First-principles data

CaO₃ in P4̄2₁m by HSE06 → calculated smallest direct gap 4.99 eV, crystallographic density Dx 3.347 g/cm^3, energy relative to the most stable decomposition products 237 meV atom⁻¹
VLiCs₂O₄ in Cmc2₁ by HSE06 → calculated smallest direct gap 5.70 eV, bandgap calculated with spin–orbit coupling (SOC) 5.63 eV [experiment: band gap = 3.7 eV (orthorhombic Cmc21, powder, UV-vis-NIR diffuse reflectance)]
Suzuki phase MgLi₆Br₈ by r²SCAN → crystallographic density Dx 3.55 g/cm^3, energy relative to the most stable decomposition products 2 meV atom⁻¹, E_coh per atom 3.19 eV per atom
Ti₂PbSrO₆ in Amm2, (102) surface plane by r²SCAN+U → surface energy per unit area 1.40 J/m2